First-principles data

Compound, Space group, System, Method, Result, measured
Ga3PAs2, Pmm2, -, GLLB-SC, hole mass (harmonic mean over directions) 0.161 m_e, -
M'-YTaO4, P2/c, "+1% equibiaxial strain in (100), other strain components zero", HSE06@PBE, calculated band gap 5.95 eV, "YTaO4 (P2/c): optical gap = 5.1 eV (at an unstated temperature, from absorption and luminescence, on a powder)"